First-principles data

Formula; Space group; Case; Functional; Remark; Result; experiment
Ge5Si; P3m1; at 0.5 GPa; DFT (PBEsol); -; average volume per atom 22.3 Å³ per atom; -
NiCoO3; R-3, #148; (0001)-plane biaxial strain: -3%; DFT (PBEsol); -; "cell parameter a 4.638 Å; unit-cell parameter c 13.43 Å; theoretical density 6.596 g/cm3; mean NN distance 1.848 Å; minimum distance from O to its nearest neighbors 1.838 Å; maximum distance from O to its first-shell neighbors 1.976 Å"; -
CeGd3O4; Amm2, #38; under 10 GPa pressure; DFT (PBE); -; "maximum distance from Ce to its first-shell neighbors 2.272 Å; relative change in volume ΔV/V0 -8.532 %"; -
GaBP2; P3m1, #156; (0001)-plane biaxial strain: +0.8%; PET-OMat-S (machine-learned potential); -; lowest optical-branch frequency at the BZ center (negative for an imaginary mode) 120.6 cm-1; -
SrSn3O4; -; sheet; DFT (PBEsol); doubtful; E_vac − E_CBM 1.32 eV; -
V2S3Te; Imm2, #44; -; PET-OMat-S (machine-learned potential); doubtful: it includes the strain energy of another functional's geometry; formation energy from the elements -0.70 eV atom⁻¹; -
HfPbO2F2; R3m, #160; -; WC; -; formation energy from the elements -2.93 eV atom⁻¹; -
CaHfAl5Sb5; Cm; +1% biaxial strain in the (010) plane, other dimensions held; DFT (PBEsol); -; "density of states within about 0.4 eV of the Fermi energy 0.434 states/eV per atom; strain-induced change in total energy 1.303 meV atom⁻¹; ⟨σ∥⟩ (tension positive) 1.076 GPa"; -
Li4RuCoO6; C2; -; PBE+U; -; average volume per atom 8.7 Å³ per atom; -
paraelectric hexagonal yttrium manganite; P63/mmc, #194; ε_biax = +2% in the (10-10) plane, all other strains zero; DFT (PBE); -; net magnetization 0.80 Bohr magnetons per atom; YMnO3 (hexagonal, P63cm): saturation moment per atom 0.04 μB (in a saturating field, average per Mn over oxygen-deficient strained film on Al2O3 with coexisting ferromagnetic and antiferromagnetic regions, SQUID magnetometry)
AuLaO2; R-3m, #166; under 10 GPa pressure; DFT (PBEsol); without LO-TO splitting; highest-frequency Γ mode without LO–TO splitting 697 cm-1; -
beta-HgS; F-43m; -; DFT-LDA; -; average volume per atom 24.8 Å³ per atom; volume 25.05 Å³/atom (diffraction)
InBa2AsO6; P4/mmm, #123; -; r2SCAN meta-GGA; -; average volume per atom 13.7 Å³ per atom; -
Li2O (lithium oxide); Pn-3m, #224; -; PBEsol+SOC; -; lowest optical-branch frequency at the BZ center (negative for an imaginary mode) -82.14 cm-1; -
ReMoS4; R3m, #160; -; rev-vdW-DF2; -; density of states within about 0.2 eV of the Fermi energy 0.672 states/eV per atom; -
Lu2O3 (lutetium oxide); R-3, #148; -; r²SCAN+D3(BJ); -; B0 136 GPa; Lu2O3 (Ia-3): bulk modulus 139 GPa (293 K)
Pd2Ni2SiGe3; Pm; -; MACE-MPA-0 (machine-learned potential); -; B0 127 GPa; -
TiSiO4; Cmmm; -2.25% uniaxial strain along [100]; DFT (PBE); doubtful; static εr 61.2; Ti0.5Si0.5O2 (alloy): static permittivity 23 (sol-gel film calcined at 600 C, 0.5 kHz to 13 MHz, approximate)
Co3Ni5Ge2Si2; P3m1; -; PET-OMat-S (machine-learned potential); -; formation energy from the elements -0.32 eV atom⁻¹; -
Mg3Zn5O8; Pm; -2% uniaxial strain along [001]; DFT-LDA; -; conduction-band effective mass 0.24 m0; -
Fe4Se3Te; -; isolated sheet; DFT (PBEsol); doubtful; "mean NN distance 2.293 Å; out-of-plane distance between the outermost atoms 2.977 Å; cell parameter a 3.654 Å; b lattice parameter 7.301 Å; ⟨d⟩ from the Fe site to its 8 NNs 2.451 Å"; -
HfSi3O8; P2, #3; (001)-plane biaxial strain: -1.5%; DFT (PBE); -; "maximum distance from O to its first-shell neighbors 2.027 Å; strain perpendicular to the (001) plane 0.973 %"; -
SnTi2PbO6; P4/mmm, #123; -; DFT (PBE); -; hole effective mass (harmonic mean over directions) 0.419 m0; -
MnCrP2S6; C2, #5; -; vdW-DF; -; net magnetization 0.80 Bohr magnetons per atom; -
ZnCd3SSe3; Cm, #8; (001)-plane biaxial strain: +2%; DFT (PBE); -; "hole effective mass (harmonic mean over directions) 0.221 m0; strain-induced change in total energy 4.361 meV atom⁻¹; ⟨σ∥⟩ (tension positive) 1.252 GPa"; -
Ir2RuTiO8; Cmm2, #35; uniaxial strain ∥ [010]: -1.6%; DFT (PBE); -; "density of states within about 0.4 eV of the Fermi energy 0.491 states/eV per atom; strain-induced change in total energy 3.483 meV atom⁻¹; applied uniaxial stress (σ > 0 for tension) -6.239 GPa"; -
SnTh; Pm-3m, #221; -; PBEsol+SOC; -; average volume per atom 27.9 Å³ per atom; -
PbHfZn2O6; R3, #146; -; DFT (PBE); -; average volume per atom 12.3 Å³ per atom; -
Li7AgO4; P-43m; -; PBE+D2; -; hole effective mass (harmonic mean over directions) 1.819 m0; -
AlInSb2; P3m1, #156; uniaxial strain ∥ [11-20]: +0.75%; r2SCAN meta-GGA; -; "cell parameter a 4.487 Å; unit-cell parameter c 7.393 Å; theoretical density 4.940 g/cm3; mean NN distance 2.720 Å; minimum distance from Sb to its nearest neighbors 2.681 Å; maximum distance from Sb to its first-shell neighbors 2.840 Å"; -
ZrSn3C4; P-43m; +1% uniaxial strain along [001]; RPBE; -; calculated bandgap 1.71 eV; -
GeSiCS; -; isolated sheet; rev-vdW-DF2; -; average in-plane Young's modulus of the sheet 88.73 N/m; -